## hexagonal S₂W (P6₃/mmc), freestanding sheet, 2 monolayers
HSE06@PBE results
ionisation energy: 5.49 eV
lab value: S2W (R3m): ionisation energy 5.74 eV (film, 1 layer)

## ilmenite LiNbO₃
GGA-PBEsol results
remark: doubtful: it includes the strain energy of another functional's geometry
formation enthalpy: -2.62 eV per atom
lab value: LiNbO3 (hexagonal, R3c): formation enthalpy -1365.2 kJ/mol (298 K)

## rhombohedral ordered AlP₀.₂As₀.₆Sb₀.₂ (R3m)
B3LYP results
calculated widest band gap in the vicinity of the Fermi level: 1.738 eV
calculated E_gap (HOMO-LUMO): 1.738 eV

## tetragonal AlRu₂Ta (P4/mmm), (110) face, slab thickness = 6.6 Å
GGA-PBE results
average nearest-neighbor distance: 2.612 Å
vertical distance between the film's topmost and bottommost nuclei: 4.621 Å
minimum atomic pair distance r_min: 2.544 Å

## hexagonal NbSe₄W (P6̄m2), Cr_Nb, sublattice concentration 1/4
LDA results
electronic density of states near the Fermi level (within about 0.4 eV): 0.336 states/eV per atom
spin polarisation of the electronic states near the Fermi level: -24.52 %
cell spin magnetic moment: 2.036 μ_B
maximum atom-resolved spin moment: 1.661 μ_B

## tetragonal K₃O₈Ta (I4̄2m), Nb_Ta, sublattice concentration 1/4
r²SCAN results
calculated widest band gap in the vicinity of the Fermi level: 3.497 eV
calculated E_gap (HOMO-LUMO): 3.497 eV

## NiTiO2Br2 (Pmm2), sheet, 2 layers
LDA+U results
maximum atom-resolved spin moment: 1.610 μ_B

## Ti3MoSi2C6 (C2), (100) surface, 9.7 Å film
GGA-PBEsol results
electronic density of states near the Fermi level (within about 0.2 eV): 0.277 states/eV per atom

## monoclinic Hf₂SSe₅Zr (Cm)
LDA results
remark: doubtful: it includes the strain energy of another functional's geometry
formation enthalpy: -1.44 eV per atom

## Cd4TeSe3 (P-43m)
Stillinger-Weber (force field) results
Debye temperature derived from elastic moduli: 234.8 K

## monoclinic MoSeTe (C2/m), freestanding sheet, 1 monolayer
optB86b-vdW results
ionisation energy: 5.19 eV

## In3Al2P2As3 (Cm), (010) surface, 6.2 Å film
HSE06@PBE results
calculated bandgap: 1.24 eV

## orthorhombic NbSi₆Ta₂ (C222), Ta_Si (q = 0) (next to 3 Nb, 9 Si and 2 Ta), 36-atom cell, μ_i = μ_i(pure element)
PET-OMat-S (machine-learned potential) results
E_f: 1.77 eV

## tetragonal AlAsGa₂Sb₂ (I4̄m2), (100) face, slab thickness = 5.3 Å
GGA-PBEsol results
average nearest-neighbor distance: 2.726 Å
vertical distance between the film's topmost and bottommost nuclei: 3.683 Å
minimum atomic pair distance r_min: 2.594 Å

## hexagonal CoRh (P6₃/mmc), (101̄0) face, slab thickness = 9.0 Å
vdW-DF2 results
magnetization M: 1.18 μ_B/atom

## monoclinic ordered YTa₀.₅Nb₀.₅O₄ (C2), Oᵢ (q = 0), 24-atom cell, μ_i = μ_i(pure element)
GGA-PBEsol results
E_f: 1.27 eV

## Ge9Si (Cm), neutral Si-on-Ge antisite (site 2 of 9), 30-atom cell, Si-rich
PBE+D3 results
remark: doubtful: it includes the strain energy of another functional's geometry
E_f: -0.01 eV

## HfSSe (C2/m), sheet, 3 layers
LDA results
average electron effective mass: 0.39 mₑ

## tetragonal Ga₂Pd₅Pt (I4/mmm)
MACE-MPA-0 (machine-learned potential) results
Debye temperature derived from elastic moduli: 277.0 K

## Sb2Se3 (Pnma), sheet, 1 layer
PBEsol+D3 results
ionisation energy: 5.04 eV
lab value: Sb2Se3 (orthorhombic, Pbnm setting, Pnma): ionisation energy 5.13 eV ((100) face, XPS valence band edge and secondary electron cut-off)

## α-Ga4GeO8 (C2/m), neutral O interstitial, 26-atom cell, from the pure elements
LAK results
remark: doubtful: it includes the strain energy of another functional's geometry
E_f: 2.08 eV

## tetragonal Ag₃Mg (I4/mmm), (100) face, slab thickness = 6.1 Å
r²SCAN results
remark: doubtful: it includes the strain energy of another functional's geometry
surface formation energy: 1.03 J/m²

## tetragonal FeZr₂, Feᵢ (q = 0), Fe-rich limit, 24-atom supercell
LDA results
remark: doubtful: it includes the strain energy of another functional's geometry
E_f: 0.24 eV

## monoclinic BN₂Sc (C2/m), (001) face, slab thickness = 4.9 Å
GGA-PBE results
surface formation energy: 0.37 J/m²

## orthorhombic GeNiTiV (Pmn2₁), (100) face, slab thickness = 6.3 Å
GGA-PBEsol results
electron work function: 4.47 eV

## Al3PAs2 (P3m1), (11-20) surface, 6.0 Å film
r2SCAN+D3(BJ) results
ionisation energy: 5.64 eV

## zinc-blende NNb, (110) face, slab thickness = 6.7 Å
LDA results
electron work function: 4.42 eV
lab value: NNb (phase not stated): work function 3.92 eV

## monoclinic ordered Ge₀.₃Si₀.₇ (Cm), P_Si (site 6 of 7), sublattice concentration 1/21
GGA-PBEsol results
remark: doubtful: it includes the strain energy of another functional's geometry
energy of substitution: 0.24 eV

## SnSi5C4Ge2 (R3), Sb substituting for Ge (next to 3 Si and 1 Sn), 1 in 4
r²SCAN results
unit-cell parameter a: 6.008 Å
unit-cell edge length c: 17.11 Å
average distance from the dopant site to its 4 nearest neighbors: 2.503 Å
relative change in volume per atom: 3.588 %

## MgO, (110) film, about 7 Å thick, with Zn for the outermost Mg
LDA results
ionisation energy: 5.75 eV

## monoclinic ordered AlAs₀.₅P₀.₂₅Sb₀.₂₅ (Pm)
GGA-PBE results
density: 3.493 g/cm³
average nearest-neighbor distance: 2.468 Å
unit-cell parameter a: 7.101 Å
b-axis lattice constant: 4.101 Å
unit-cell edge length c: 7.109 Å
lattice parameter β (conventional cell): 109.4 deg

## trigonal ordered Hf₀.₅Zr₀.₅N (P3̄m1)
r²SCAN results
unit-cell parameter a: 3.160 Å
unit-cell edge length c: 10.90 Å